First-principles data

Compound; Symmetry; Case; Theory; Remark; Result; lab value
sodium thallium nickel fluoride Na3TlNi4F12; Amm2, No. 38; -; PBE+U; -; volume per atom 12.6 Å3/atom; -
Ba1 P1 Pd2 Sb1; P4mm, No. 99; -; PET-MAD-S 1.6 (machine-learned potential); -; volume per atom 23.5 Å3/atom; -
NbMo2; P-3m1; -; DFT (PBEsol); without LO-TO splitting; highest phonon wavenumber at q = 0 (without LO–TO splitting) 240 cm-1; -
intermetallic PtAgCu2; P2/m, No. 10; -; DFT (PBE); -; calculated band gap Eg 0.00 eV; -
ordered ZrS0.5Se1.5; -; 2D sheet, using the Sn2SSe3 cell parameters; HSE06 hybrid DFT; doubtful; valence band maximum below the vacuum level 6.23 eV; -
strontium bismuth niobium oxide Sr2BiNbO6; I4/m, No. 87; under 2.5 GPa; DFT-LDA; -; CBM effective mass 0.55 m₀; -
ordered HgS0.2Se0.4Te0.4; Imm2, No. 44; -; r2SCAN meta-GGA; -; volume per atom 31.2 Å3/atom; -
titanium tungsten niobium carbide TiWNbC2; R3m, No. 160; -; DFT (PBEsol); -; ΔHf -0.56 eV/atom; -
magnesium silicon nitride; P-6m2, No. 187; -; r2SCAN meta-GGA; -; "volumetric mass density 3.428 g/cm3; mean distance to the closest neighbouring atom 1.948 Å; unit-cell edge length a 3.374 Å; unit cell dimension c 3.951 Å; mean Mg-site bond distance (CN = 5) 1.959 Å"; MgSiN2 (Pna21): density = 3140 kg/m³ (ceramic, 300 K)
Re1 S1 Se1; R3m, No. 160; -; r2SCAN meta-GGA; -; "average DOS within approximately ±0.2 eV of the Fermi level 0.692 states/eV per atom; Fermi velocity averaged over the Fermi surface 3.508 10⁵ m/s"; -
intermetallic FeMnNi; Fmm2, No. 42; [100] axis strained uniaxially by +2%; DFT (PBE); -; volume per atom 11.1 Å3/atom; -
chromium platinum telluride CrPtTe4; P2/m, No. 10; under 8 GPa; DFT-LDA; -; magnetic moment per atom 0.45 μB/atom; -
LaAg2In; Fm-3m; +1.5% biaxial strain in the (110) plane; DFT (PBE); -; volume per atom 24.1 Å3/atom; unstrained LaAg2In (Fm-3m): volume = 22.90 Å³/atom (diffraction)
Bi1 Na1 S1 Se1; I4_1md, No. 109; -1.5% biaxial strain parallel to (110); DFT (PBEsol); -; "hole conductivity effective mass (directional harmonic mean) 0.128 m₀; strain-induced change in total energy 2.872 meV per atom; average in-plane stress (tensile positive) -1.161 GPa"; -
intermetallic RbLaBi; I4/mmm, No. 139; -; DFT (PBE); -; average DOS within approximately ±0.2 eV of the Fermi level 0.634 states/eV per atom; -
Ga1 Ge2 In1 Te5; P3m1, No. 156; +2.25% biaxial strain parallel to (0001); rev-vdW-DF2; -; volume per atom 28.7 Å3/atom; -
stannite-type copper manganese tin sulfide; -; [100] axis strained uniaxially by -0.75%; MACE-MPA-0 (machine-learned potential); -; volume per atom 20.6 Å3/atom; -
Cd3 S4 Se2 Zn3; P3m1, No. 156; -; PET-MAD-S 1.6 (machine-learned potential); -; minimum optical phonon frequency ω_min at the Γ point (imaginary modes negative) 26.29 cm-1; -
monoclinic indium monoselenide; C2/m, No. 12; -; PBE+D3(BJ); -; "Hill shear modulus 18.69 GPa; Young's modulus E in the Hill approximation 47.26 GPa; Poisson's ratio from the Hill-averaged bulk and shear moduli 0.264"; -
hafnium niobium nickel silicide Hf2NbNiSi4; Pm, No. 6; -; LAK; -; average DOS within approximately ±0.2 eV of the Fermi level 0.439 states/eV per atom; -
Bi1 Sb1 Te3; R3m, No. 160; under 2 GPa; r2SCAN meta-GGA; -; calculated band gap Eg 0.00 eV; -
tantalum diselenide; P6_3/mmc, No. 194; -; PBE+D3(BJ); -; "unit-cell edge length a 3.425 Å; unit cell dimension c 12.70 Å; volumetric mass density 8.725 g/cm3; mean distance to the closest neighbouring atom 2.596 Å; minimum first-shell distance around Ta 2.596 Å; maximum first-shell bond length around tantalum 2.596 Å"; a = 3.43, c = 12.71 Å (powder X-ray diffraction), density = 8.669 g/cm³ (2H)
C1 N2 Nb4 Ta2; C2, No. 5; uniaxial [001] strain of +1%, laterally clamped; r2SCAN meta-GGA; -; "mean distance to the closest neighbouring atom 2.171 Å; minimum first-shell distance around Nb 2.175 Å; maximum first-shell bond length around niobium 2.186 Å"; -
Ta2NbAl9; Fmmm; -; DFT (PBEsol); -; volume per atom 15.8 Å3/atom; -
Ge2 Hf1 O6 Sn1; I4mm, No. 107; under 6 GPa; DFT-LDA; -; calculated min. direct gap 2.449 eV; -
molybdenum disulfide; -; 2D sheet, under an in-plane biaxial strain of +3%; DFT-LDA; without LO-TO splitting; highest phonon wavenumber at q = 0 (without LO–TO splitting) 463 cm-1; -
ordered SnS0.5Te0.5; P4/mmm, No. 123; -; PET-OMat-S (machine-learned potential); -; volume per atom 29.3 Å3/atom; -
Cd1 Se1 Sn1 Te1; R3m, No. 160; using the PbSnSeTe cell parameters; DFT (PBE); -; "mean distance to the closest neighbouring atom 2.910 Å; mean Cd-site bond distance (CN = 6) 3.146 Å"; -
WPdGe; P-62m; -; r2SCAN+rVV10; -; average DOS within approximately ±0.2 eV of the Fermi level 0.632 states/eV per atom; -
intermetallic RuCoCuAl3; Amm2, No. 38; [100] axis strained uniaxially by +1.2%; DFT (PBE); -; volume per atom 13.0 Å3/atom; -
lead zirconate; Pm-3m, No. 221; using the PbTiO3 cell parameters; DFT (PBEsol); -; calculated band gap Eg 2.29 eV; -
BaLaInO4; I4mm; -; SevenNet-0 (machine-learned potential); without LO-TO splitting; highest phonon wavenumber at q = 0 (without LO–TO splitting) 595 cm-1; -